We ran HSE06 on monoclinic Ca2In2Bi3(001) surface (C2/m) (slab thickness = 10.5 Å) and found that its calculated electronic band gap is 0.0 eV.
When substitutional P on the S site (site 3 of 3) in monoclinic platinum sesquisulfide (C2/m) (1 out of 18) is calculated with GAM (remark: doubtful: it includes the strain energy of another functional's geometry), the substitution energy is -0.1 eV.
We ran HSE06 on Pb2STe (C2/m) and found that its length of lattice vector a is 4.401 Å, its unit-cell parameter b is 7.603 Å, its unit-cell parameter c is 7.679 Å, its ρ is 7.854 g/cm3, its average nearest-neighbor distance is 3.052 Å and its shortest interatomic distance is 3.000 Å.
When a two-dimensional (2D) nanosheet of hexagonal titanium(IV) telluride (P6_3mc) (4 ML) is calculated with vdW-DF3-opt1 (remark: doubtful: the result may have an error that comes from the set-up or the analysis), the work function is 5.1 eV. In the lab, TiTe2 (1T-CdI2 type, P-3m1) shows a work function of 5.5 eV ((001) face, very-low-energy electron diffraction).